First-principles data

14H-silicon carbide (-1.6% uniaxial strain along [11-20]) was studied in DFT-PBEsol, where its E(ε) − E(0) equals 3.974 meV atom⁻¹ and its longitudinal stress in uniaxial tension (+) or compression (−) equals -7.715 GPa.
Experiment gives HfC (Fm-3m) a formation enthalpy of -1.193 eV/atom (B1, 298 K). rock-salt hafnium monocarbide was studied in DFT-r2SCAN, where its ΔEf equals -1.1 eV per atom.
Within LAK, a sheet of ZrTe5 (remark: doubtful: it includes the strain energy of another functional's geometry) is found to have a ΔEf of -0.4 eV per atom.
A two-dimensional structure of Ga₃Te₂Se (+3% biaxial strain in its plane) was studied in PBE0@PBE (remark: doubtful), where its electron affinity (EA) equals 3.6 eV.
Within DFT-PBE, CrMo₂ [P3̄m1] is found to have a ΔEf of 0.4 eV per atom.
Within DFT-r2SCAN, Al₂LiNaO₄ [C2/m] (remark: doubtful) is found to have a direction-averaged hole mass mh (harmonic mean) of 2.442 m_0.
Experiment gives LaB2O4Cl (P-1) a = 4.235, b = 6.622, c = 8.193 Å (diffraction, on the paper's own axes). LaB₂O₄Cl [P1̄] (at 4 GPa) was studied in DFT-PBEsol, where its unit-cell parameter a equals 4.190 Å, its b lattice parameter equals 6.518 Å, its lattice constant c equals 7.848 Å, its calculated density equals 4.274 g/cm3, its average distance from each atom to its closest neighbor equals 1.649 Å and its shortest La–neighbor distance in the first coordination shell equals 2.375 Å.
Within DFT-PBE, VW3Ge2Si6 [Cm] (-1% biaxial strain in the (100) plane) is found to have a DOS near EF (about ±0.4 eV) of 0.258 states/eV per atom.